Calculated properties

Calculations on TaAu2 [P6/mmm] with PBEsol+SOC yield a volume of 16.7 Å³/atom.

Calculations on orthorhombic RuNb₄ [Fmmm] with DFT-PBEsol yield a volume of 16.7 Å³/atom.

Experimentally, AlCuSe2 (I-42d) has a volume of 21.54 Å³/atom (diffraction). With SevenNet-0 (machine-learned potential), we obtain for trigonal AlCuSe₂ [P3m1] a volume of 22.5 Å³/atom.

With SOGGA, we obtain for hexagonal Rh₆LiSi₄ [P6̄m2] a volume of 13.7 Å³/atom.

Experiment gives Ga2Ir (Cmcm) a volume of 15.32 Å³/atom (diffraction). With DFT-PBEsol, we obtain for cubic Ga₂Ir [Fm3̄m] a volume of 16.8 Å³/atom.

In experiments on unstrained BeO (P63mc), the volume is 6.90 Å³/atom (diffraction). With DFT-PBEsol, we obtain for wurtzite BeO [P6₃mc] (ε_biax = +0.75% in the (112̄0) plane) a volume of 6.9 Å³/atom.

Calculations on cubic SnTi₃C [Pm3̄m] with GAM yield a volume of 15.1 Å³/atom.

Calculations on chalcopyrite CdSnAs2 [I-42d] (-1.5% biaxial strain in the (100) plane) with DFT-PBEsol yield a volume of 27.6 Å³/atom.

With DFT-HSE06, we obtain for trigonal ScGeIO₆ [P312] a volume of 13.1 Å³/atom.

Calculations on tetragonal AlGa₂As₃ [I4̄m2] (ε_biax = +2% in the (001) plane) with PET-OMAD-S (machine-learned potential) yield a volume of 23.2 Å³/atom.

Experimentally, LiCl (Fm-3m) has a volume of 17.00 Å³/atom (diffraction). With rSCAN, we obtain for cubic LiCl [F4̄3m] a volume of 20.5 Å³/atom.

Calculations on tetragonal InRuZr₂ [P4/mmm] (external pressure of 4 GPa) with TPSS yield a volume of 19.2 Å³/atom.